rhombohedral GeAs2Te4 [R-3m], +2.4% biaxial strain in the (0001) plane, other dimensions held / r²SCAN+rVV10+SOC / computed Eg^dir 0.301 eV
trigonal CaZn7O8 [P3m1] / HSE06 / computed Eg^dir 2.825 eV
cubic Pb2CdTeO6 [Fm-3m] / HSE06 / computed Eg^dir 3.562 eV
rhombohedral Pb4MgS5 [R-3m], on the lattice of Pb4CdS5 / r2SCAN / computed Eg^dir 0.930 eV
hexagonal delafossite YCuO2, -0.8% uniaxial strain along [0001] / PBEsol+U / computed Eg^dir 3.421 eV
H [I4/mmm], at 1 GPa / rVV10 (remark: doubtful: two programs disagree under rVV10) / computed Eg^dir 8.637 eV [experimental value: H2 (solid, P63/mmc) at ambient pressure: band gap = 15.0 eV (solid molecular hydrogen)]
ZnCdGa4O8 [C2/m], +3.6% shear strain between [001] and [010] / GW (G0W0 from PBEsol) / computed Eg^dir 2.520 eV
CdZn4SSe4 [I-4m2] / evGW@r²SCAN / computed Eg^dir 2.644 eV
1T-HfSe2 [P-3m1], -1.5% uniaxial strain along [11-20], other dimensions held / r²SCAN+D3(BJ) / computed Eg^dir 1.645 eV [experimental value: unstrained HfSe2 (1T, P-3m1): smallest direct gap = 2.02 eV (reflectivity)]
Cd2Mg3S2Te3 [R3m] / HSE06 / computed Eg^dir 1.493 eV
monoclinic NaAgO2 [C2/c] / HSE06 / computed Eg^dir 3.181 eV
In2C3N6 [C2/m], +1.5% uniaxial strain along [100] / GW (G0W0 from r²SCAN) / computed Eg^dir 3.189 eV
orthorhombic MgGa2PbN4 [Pmm2], on the lattice of MgGa2SnN4 / PBEsol+D3 / computed Eg^dir 0.207 eV
tetragonal Cd4HgS5 [I-4m2] / r²SCAN+SOC / computed Eg^dir 1.105 eV
orthorhombic Sr3CaS4 [Cmmm] / HSE06 / computed Eg^dir 3.445 eV
trigonal Hg2Mg4SeTe5 [P3m1], +0.8% uniaxial strain along [11-20] / HSE06 / computed Eg^dir 0.676 eV
trigonal Hf3ZrSe8 [P-3m1], at 1 GPa / r2SCAN / computed Eg^dir 1.284 eV
LiZnN [F-43m] / GW (G0W0 from PBEsol) / computed Eg^dir 1.482 eV [experimental value: band gap = 1.91 eV (at an unstated temperature)]
cubic BaSrScAsO6 [F-43m] / r2SCAN / computed Eg^dir 3.755 eV
orthorhombic Ca4NBiTe [Cmcm] / PBEsol / computed Eg^dir 0.929 eV
Mg2PbGePAs3 [P1], on the lattice of Mg2SnPbPAs3 / PBEsol / computed Eg^dir 0.190 eV
Sr2HgO2Br2 [C2/m] / RS-DDH / computed Eg^dir 5.848 eV
orthorhombic Ca2GeSe4 [Ama2] / DSH / computed Eg^dir 3.087 eV
Al2SiTe [I-42d] / HSE06 / computed Eg^dir 1.607 eV
HfTiSi2S8 [I-4m2], -2.25% uniaxial strain along [100], other dimensions held / HSE06 / computed Eg^dir 2.071 eV
rhombohedral NaLuPo2 [R-3m], +1.6% uniaxial strain along [11-20] / HSE06 / computed Eg^dir 2.000 eV
orthorhombic ScInN2 [Pmmn], -1% uniaxial strain along [001] / DD-r²SCANH / computed Eg^dir 3.260 eV
Si2GeSn [Cm] / HSE06 / computed Eg^dir 0.573 eV
cubic BAs / HSE06 / computed Eg^dir 4.106 eV [experimental value: smallest direct gap = 4.12 eV (298 K, ellipsometry)]
tetragonal Be2Mg2STe3 [P-4m2] / vdW-DF3-opt1 / computed Eg^dir 1.865 eV
monoclinic Li5GaO4 [P2/m], on the lattice of Li5InO4 / DD-r²SCANH / computed Eg^dir 6.235 eV
solid hydrogen peroxide (HO), at 4 GPa / GLLB-SC / computed Eg^dir 8.041 eV